Simulation summary

MgNb2O6 (P42/mnm) by GGA-PBEsol -> theoretical direct band gap 2.164 eV [experiment: MgNb2O6 (Pbcn): optical gap 4.2 eV (single crystal, 15 K, optical absorption edge)]
pyrochlore Lu2Zr2O7 (Fd-3m) by r²SCAN0 -> theoretical direct band gap 4.974 eV
orthorhombic InAlPAs (Pmm2), -0.75% biaxial strain in the (001) plane by HSE06@PBE -> theoretical direct band gap 1.839 eV
cubic CsI (Pm-3m), on the lattice of TlI by HSE06@PBE -> theoretical direct band gap 4.701 eV [experiment: CsI (B2 (CsCl type), Pm-3m): band gap 6.4 eV (at zero pressure)]